| compound | space group | system | method | remark | result | measured |
|---|---|---|---|---|---|---|
| ordered NbMoS2.5Se1.5 | - | two-dimensional structure, isotropic in-plane strain of +2% | LDA | - | density of electronic states g(E) within roughly 0.2 eV on either side of the Fermi level 0.526 states/eV per atom | - |
| Naples yellow | Fd-3m, no. 227 | - | PET-MAD-S 1.6 (machine-learned potential) | - | volume 14 Å3/atom | volume 12.78 Å³/atom (diffraction) |
| Ca2TiGeN4 | I-4, no. 82 | (001) biaxial strain, ε∥ = -3%, ε⊥ = 0 | PBEsol | - | CBM effective mass 1.07 m₀ | - |
| WGeSi | Cmcm, no. 63 | +0.8% strain applied along the [100] axis | SCAN | doubtful | density of electronic states g(E) within roughly 0.2 eV on either side of the Fermi level 0.090 states/eV per atom | - |
| aluminium sulfide | Cc, no. 9 | - | PBE | without LO-TO splitting | maximum zone-center phonon frequency (no LO-TO splitting) 490 1/cm | - |
| IrCuAl2 | P4/mmm, no. 123 | - | RPBE | - | calculated bandgap 0.0 eV | - |
| Fe2CoPd | P4/mmm, no. 123 | +1.6% strain applied along the [100] axis | PBE | - | volume 13 Å3/atom | - |
| palladium | - | external pressure of 1.5 GPa | GFN1-xTB (tight binding) | - | volume 16 Å3/atom | Pd (Fm-3m) at ambient pressure: volume 14.75 Å³/atom (diffraction) |
| CrCoCuPb | F-43m, no. 216 | - | MACE-MPA-0 (machine-learned potential) | - | Voigt–Reuss–Hill shear modulus 19.42 GPa; E_VRH 54.93 GPa; C11 109.1 GPa; C12 105.9 GPa; C44 57.10 GPa; Poisson's ratio νH in the Hill approximation 0.414 | - |
| Zr3C2 | P63/mmc | at 8 GPa | PET-OMat-S (machine-learned potential) | - | volume 15 Å3/atom | - |
| Si2GeO6 | C2, no. 5 | +1.6% (010) biaxial strain | MACE-MPA-0 (machine-learned potential) | - | volume 14 Å3/atom | - |
| Sr2TiSnO6 | I4/m, no. 87 | +1% strain applied along the [001] axis | PBE | - | calculated bandgap 2.8 eV | - |